With GGA-PBEsol, we obtain for A15 IrV3 in Pm-3n a volume of 13.2 Å³ per atom. Experiment gives it a volume of 13.70 Å³/atom (diffraction).
With WC, we obtain for AgAu in R-3m a calculated band gap of 0.00 eV.